{"compound": "copper hafnium phosphide (Cu2HfP2)", "space_group": "P-3m1", "method": "r2SCAN", "calculated band gap [eV]": 0.00}
{"compound": "CuAl2-type Ta2Ni", "space_group": "I4/mcm", "system": "+3% biaxial strain in the (001) plane, other dimensions held", "expt.": "unstrained Ta2Ni (C16, I4/mcm): band gap = 0 eV (a metal, no gap)", "method": "HSE06", "calculated band gap [eV]": 0.00}
{"compound": "ordered Hg0.4Zn0.6Se", "space_group": "R3m", "method": "HSE06", "calculated band gap [eV]": 0.69}
{"compound": "ScVO4", "space_group": "Cmcm", "system": "on the lattice of AlVO4", "expt.": "unstrained ScVO4 (I41/amd): optical gap = 3.49 eV (77 K, lowest band of the luminescence excitation spectrum)", "method": "HSE06", "calculated band gap [eV]": 4.31}
{"compound": "NbRhNi4 intermetallic", "space_group": "F-43m", "method": "PBEsol+SOC", "calculated band gap [eV]": 0.00}
{"compound": "YBiO2S", "space_group": "P3m1", "method": "LDA", "calculated band gap [eV]": 2.32}
{"compound": "hafnium tin platinum telluride (Hf2SnPtTe8)", "space_group": "P3m1", "method": "HSEsol", "calculated band gap [eV]": 0.00}
{"compound": "damiaoite (PtIn2)", "system": "+1.2% biaxial strain in the (111) plane", "method": "LDA", "calculated band gap [eV]": 0.00}
{"compound": "lanthanum gold aluminum silicide (LaAuAlSi2)", "space_group": "I4mm", "method": "SCAN+rVV10", "calculated band gap [eV]": 0.00}
{"compound": "GaAl3BP5", "space_group": "R3m", "method": "HSE06", "calculated band gap [eV]": 1.70}
{"compound": "Ca2MgAu intermetallic", "space_group": "Cmmm", "method": "HSE06", "calculated band gap [eV]": 0.00}
{"compound": "RbGaGeBr5Cl", "space_group": "P1", "method": "HSE06", "calculated band gap [eV]": 3.00}
{"compound": "lead mercury tin sulfide (Pb3HgSn2S6)", "space_group": "C2/m", "method": "PBEsol+U", "calculated band gap [eV]": 0.25}
{"compound": "rutile germanium(IV) oxide", "system": "+2.25% shear strain between [001] and [110]", "expt.": "unstrained GeO2 (rutile, P42/mnm): band gap = 4.6 eV (single crystal, spectroscopic ellipsometry)", "method": "r2SCAN", "remark": "doubtful: two programs disagree under PBEsol", "calculated band gap [eV]": 2.51}
{"compound": "barium triselenide", "space_group": "P-42_1m", "system": "at 1.5 GPa", "expt.": "BaSe3 (P-421m) at ambient pressure: band gap = 1.6 eV (powder, optical absorption edge)", "method": "optB88-vdW", "calculated band gap [eV]": 1.04}
{"compound": "AgLi2AsS4", "space_group": "I-42m", "method": "HISS+SOC", "calculated band gap [eV]": 3.04}
{"compound": "Sn2ZrS3Se3", "space_group": "P3m1", "system": "at 2 GPa", "method": "HSE06+D3(BJ)", "calculated band gap [eV]": 1.01}
{"compound": "PbSnSSe", "space_group": "P2/m", "system": "-1.5% uniaxial strain along [100], other dimensions held", "method": "LDA", "calculated band gap [eV]": 0.00}
{"compound": "BaLaAg2Sb2", "space_group": "P-3m1", "method": "HSE06", "calculated band gap [eV]": 0.00}
{"compound": "calcium indium bismuth antimonide (CaIn4BiSb)", "space_group": "Cm", "method": "r2SCAN", "remark": "doubtful: it relaxed to a cell whose proportions differ from the given one's by over 8%", "calculated band gap [eV]": 0.00}
{"compound": "monoclinic scandium oxide fluoride", "space_group": "P2_1/c", "method": "rev-vdW-DF2", "calculated band gap [eV]": 4.49}
{"compound": "strontium magnesium arsenide (SrMg2As2)", "space_group": "P-3m1", "system": "+3% uniaxial strain along [0001]", "method": "GW (G0W0@PBEsol)", "calculated band gap [eV]": 1.98}
{"compound": "CdRuPdIn intermetallic", "space_group": "F-43m", "method": "PBEsol", "calculated band gap [eV]": 0.00}
{"compound": "SnSi2Ge3", "space_group": "Imm2", "method": "LDA", "calculated band gap [eV]": 0.20}